DFT results

crystal, space group, case, functional, result, lab value
Mg2 S4 Se1 Zn3, No. 8, -, HSE06 hybrid DFT, calculated electronic band gap 3.35 eV, -
Ba1 O3 Zn2(120) surface, No. 33, -, r2SCAN meta-GGA, surface energy γ 0.84 J/m², -
Ge3 La2 Ni4 Zn1, No. 99, -, DFT (PBEsol), E_form -0.60 eV per atom, -
ordered ZnTe₀.₅Se₀.₅, No. 160, -, r2SCAN+rVV10, calculated density 5.55 g/cc; energy above the convex hull of competing phases 31 meV/atom; E_coh 2.79 eV per atom, -
Li1 Mn1 O4 Ti1, No. 15, -, r2SCAN+U, wavenumber of the strongest IR band 374 cm-1; IR intensity of the strongest mode 2132 km/mol per formula unit; summed intensity of all IR-active modes per unit volume 99.00 km/mol per Å³; strongest IR peak intensity normalized to the sum of all IR intensities 29 %; maximum phonon frequency ω_max at the Gamma point (no NAC) 653 cm-1, -
Bi2 Mg1 O6, No. 136, -, r2SCAN meta-GGA, bulk modulus B_0 142 GPa, -
1:2 ordered perovskite Ba₃ZnTa₂O₉, -, -, r2SCAN meta-GGA, calculated density 7.91 g/cc; energy above the convex hull of competing phases -46 meV/atom; E_coh 6.35 eV per atom, "density = 7.944 g/cm³ (perovskite, theoretical density from lattice constants)"
2H-LiNbSe₂, -, -, r2SCAN+rVV10, total magnetic moment per atom 0.00 μB per atom, -
Zn5Se4S, R3m, -, r2SCAN+rVV10, "aa component of the lattice thermal conductivity tensor at 300 K (BTE with r2SCAN force constants) 15.94 W/(m·K); BTE-calculated b-direction phonon thermal conductivity κ_ph at 300 K in r2SCAN 15.94 W/(m·K); lattice thermal conductivity along the c axis at 300 K (BTE, r2SCAN) 13.68 W/(m·K); mean free path above which phonons carry half of the heat at 300 K (Boltzmann transport, r²SCAN) 245.2 nm; average lattice thermal conductivity κ_L at 300 K without isotope scattering (Boltzmann transport equation, r2SCAN) 15.82 W/(m·K); Γ_4ph/Γ_total of heat-carrying phonons at 300 K (r2SCAN, BTE) 14.0 %", -
Mg2 O13 Sn9, No. 12, -, r2SCAN meta-GGA, shear modulus of elasticity 39 GPa; Young's modulus (Y) 95 GPa, -
Cu2 Ge1 Mg1 Te4, No. 121, -, HSE06 hybrid DFT, E_form -0.40 eV per atom, -
parkerite-type Rh₃Bi₂S₂, -, -, r2SCAN+rVV10, calculated electronic band gap 0.00 eV, -
Mg3ZnO4, Pm-3m, -, r2SCAN meta-GGA, high-frequency dielectric constant 3.43; frequency of the lowest Γ-point optical mode 190 cm-1; frequency of the highest optical mode at the Γ point (LO–TO splitting included) 678 cm-1, -
O4 Y2(201) surface, No. 12, -, r2SCAN meta-GGA, surface energy γ 1.08 J/m², -
Hf1 Ni12 Zn3, No. 229, "wavelength: 633, thickness: 10", DFT (PBEsol), average 400–700 nm optical absorption per particle volume for a small spherical nanoparticle in water 15.5 μm² per μm³; average 700–1350 nm optical absorption per particle volume for a small spherical nanoparticle in water 3.7 μm² per μm³; mean interband contribution to Im ε between 800 and 2500 nm 53.6, -
La6N5, C2/m, (131) surface, r2SCAN meta-GGA, work function φ 2.23 eV, -
Ge1 Zr2, No. 189, -, r2SCAN meta-GGA, bulk resistivity at room temperature 44.5 μΩ·cm, -
Al2 Mg1 N4 Sn1, No. 121, -, HSE06 hybrid DFT, calculated electronic band gap 3.37 eV, -
Ca1 Y1 Zn4, No. 44, "wavelength: 633, thickness: 10", r2SCAN meta-GGA, colour coordinate b* 11; chroma C* 12; solar absorptance α_s (flat surface) 33 %; luminous transmittance in daylight (10 nm film) 37 %; width of the photon-energy interval showing hyperbolic behaviour 0.00 eV; polarization-dependent reflectance difference (633 nm) 8 points, -
Mg2 Te3 Zn1, No. 9, -, Boltzmann equation in r2SCAN, "κ_L,max/κ_L,min at 300 K (r2SCAN, BTE) 1.12; minimum over directions of the lattice thermal conductivity κ_l at 300 K from r2SCAN Boltzmann transport 10.23 W/(m·K); ⟨Γ/ω⟩ (phonon BTE, r2SCAN, 300 K) 0.88 %; BTE-calculated mean phonon thermal conductivity κ_ph at 300 K using the r²SCAN functional 10.72 W/(m·K)", -
Rh1 Zn6(111) surface, No. 65, -, r2SCAN+rVV10, work function φ 4.19 eV, -
C2 Nb2 Ta1, No. 166, -, r2SCAN meta-GGA, total magnetic moment per atom 0.00 μB per atom, -
Fe1 La3 O6, No. 36, -, r2SCAN+U, "piezoelectric charge coefficient d_33 along the direction of its maximum 1.7 pC/N; e_33,max 0.09 C m⁻²; largest thin-film transverse piezoelectric coefficient e31,f 0.33 C m⁻²; piezoelectric d coefficient for hydrostatic loading 1.6 pC/N; lowest principal piezoelectric d coefficient (E ∥ polar axis) -1.0 pC/N; max. piezoelectric shear coefficient d_shear 4.46 pC/N", -
wurtzite-derived orthorhombic ZnSnN₂(110) surface, No. 33, -, r2SCAN meta-GGA, work function φ 5.08 eV, "ZnSnN2 (Pna21): work function = 4.04 eV (film, (001) face, UPS)"